* wurtzite ZnS (P6$_3$mc, #186), +1% biaxial strain in the (10-10) plane: revPBE+D3 volume 19.8 Å3/atom [experimental value: unstrained ZnS (P63mc): volume = 19.81 Å³/atom (diffraction)]
* LiBiSn$_2$O$_6$ (R3, #146), at 4 GPa: PBEsol a 5.524 Å, c-axis length 13.85 Å, density ρ 7.478 g/cm3, mean nearest-neighbour (NN) spacing 2.081 Å, minimum first-shell coordination distance d$_{min}$ of O 2.022 Å, maximum distance from O to its first-shell neighbors 2.399 Å